Simulation summary

formula  symmetry  case  method  volume [Å³/atom]  measured
BeLi2Br4  I-42m  -  DFT (PBEsol)  25.8  -
BaMg2As2  I4/mmm  -  DFT (PBEsol)  25.1  -
Sc6PtAl2  P-62m  -  PET-OMAD-S (machine-learned potential)  21.0  -
Mo2GeSi3  P4/nmm  -  DFT (PBEsol)  13.6  -
YSi2  P6/mmm  +3.6% [1-100] uniaxial strain  HISS  18.7  unstrained YSi2 (P6/mmm): volume 17.53 Å³/atom (diffraction)
VPd2Au  P4/mmm  +0.75% [100] uniaxial strain  DFT (PBEsol)  14.7  -
In3AlAs4  Pmm2  -  PET-OMAD-S (machine-learned potential)  26.8  -
Li2BeGeSe4  I-4  -  DFT (PBEsol)  21.3  -